Calculated properties

Crystal; Symmetry; System; Method; Volume [Å³ per atom]; expt.
PdAgBi₄; P4/mmm; -; PBE; 26.4; -
ZrAu2; I4/mmm; -; PBEsol; 18.3; -
FrLaO₂; R3̄m; -; r2SCAN; 21.9; -
Sr2SiSe3S; P21; -; r2SCAN; 27.1; -
Ca₂PoI₂; R3̄m; -; HSE06+D3; 36.1; -
sodium hexachlorostannate(IV) (Na₂SnCl₆); R3; -; PBEsol; 27.0; -
zinc germanium phosphide (ZnGeP₂); Pmc2₁; -; r2SCAN; 19.9; ZnGeP2 (I-42d): volume 20.05 Å³/atom (diffraction)
Ca₂Mg₁₇; R3̄m; -; PBEsol; 24.7; -
ZrAu₄; I4/m; -; r2SCAN; 18.0; -
NaAcS₂; R3̄m; NM calculation; r2SCAN; 28.1; -
Mg₆SnSi₂; Immm; NM calculation; r2SCAN; 22.7; -
Li₅SrIr₂; P4/mmm; -; r2SCAN; 15.8; -
AgHoTe₂; P4̄2₁m; -; r2SCAN+rVV10; 28.9; -
CaAcRuIr₃; R3m; -; PBE; 19.4; -
calciotantite (CaTa₄O₁₁); -; -; r2SCAN; 12.9; volume 12.81 Å³/atom (diffraction)
Bi₂Ti₂SnAs₂O₁₂; R3; -; r2SCAN; 13.3; -
KTlCu₂O₂; Imm2; -; r2SCAN; 18.9; -
OsP3; P21/c; -; r2SCAN; 15.3; -
Y2B3C2; Cmmm; -; r2SCAN+rVV10; 12.0; volume 12.16 Å³/atom (diffraction)
CoPdP; P4/nmm; -; r2SCAN; 12.4; -
TlI3; C2/m; -; r2SCAN+rVV10; 41.8; -
BaAlBS₄; I222; -; r2SCAN; 23.6; -
ZrVP; Pnma; -; r2SCAN; 15.3; volume 15.39 Å³/atom (diffraction)
M-niobium(V) oxide; -; -; r2SCAN; 14.2; volume 14.29 Å³/atom (diffraction)